DFT results

- Li₅Mn₆O₁₆ [#155]: r²SCAN magnetization M 0.56 Bohr magnetons per atom
- K₃Cu₂Au₁₂ [#65]: r²SCAN modulus of elasticity in shear 24 GPa, Young modulus 65 GPa
- iridium trifluoride (IrF₃) [#167]: r2SCAN+rVV10 formation energy -1.54 eV/atom; vs measured: formation enthalpy = -1013 kJ/mol for Ir2F6 (0 K)
- RbK₂Tl₂In₂I₇ [#139], I-site vacancy: r2SCAN, against HSE06's band edges donor level below the CBM 0.70 eV, distance of the deepest charge transition level from the closer band edge 0.70 eV
- Sc₂HfC₂ [#164]: r²SCAN (remark: the magnetic order is undecided) magnetization M 0.07 Bohr magnetons per atom
- In₂VO₄(AsO₄) [#38], neutral O-site vacancy: B3LYP net moment change per monovacancy (ΔM_vac) 0.00 μ_B
- Ni₂W₄O₁₁Te₂ [#139]: r²SCAN (remark: the magnetic order is undecided) magnetization M 0.06 Bohr magnetons per atom
- Th4RhSn4 [P-43m]: r²SCAN formation energy -0.65 eV/atom